HSE06 run on ZnSb2O6 (P42/mnm) finished: calculated min. direct gap = 2.85 eV, calculated SOC-corrected band gap = 2.86 eV, crystallographic density Dx = 6.62 g cm⁻³, ΔE vs. competing phases = -117 meV/atom; vs lab value: optical gap = 3.38 eV (the weak onset of a forbidden direct transition, at an unstated temperature, from a Tauc plot, on a single crystal), density = 6.64 g/cm³ (ordonezite)
HSE06 run on ordered Mg0.4Hg0.6Se (#119) finished: calculated band-gap energy = 1.1 eV
r²SCAN run on HfZr4N5 (R-3m), (01-12) surface (remark: on (01−12), C next to Zr, H to N) finished: r2SCAN energy of CH4 fragments coadsorbed on neighboring sites = -0.20 eV
r²SCAN run on CaNiGa2 (041) (#63), non-spin-polarized finished: WF = 3.5 eV
RPBE run on Na2CdSn (0001) (#194) (remark: on (0001), next to Cd, Na and Sn) finished: RPBE energy barrier for N2 dissociation from the molecularly adsorbed state = 4.83 eV, RPBE energy barrier for dissociative chemisorption of N2(g) = 4.74 eV, E_ads(dissociated N2, adjacent fragments, RPBE) = 3.26 eV, RPBE transition-state energy for N2 dissociation = 4.74 eV
r²SCAN run on Co4GaSe8 (#216) finished: E_f = -0.4 eV atom⁻¹
r²SCAN run on NaRh4Ge6 (#121) finished: volume per atom = 17 Å³/atom
HSE06 run on InGa3N4 (Cm) finished: calculated band-gap energy = 2.2 eV; vs lab value: In0.25Ga0.75N (alloy, wurtzite, P63mc): band gap = 2.71 eV (film, spectroscopic ellipsometry)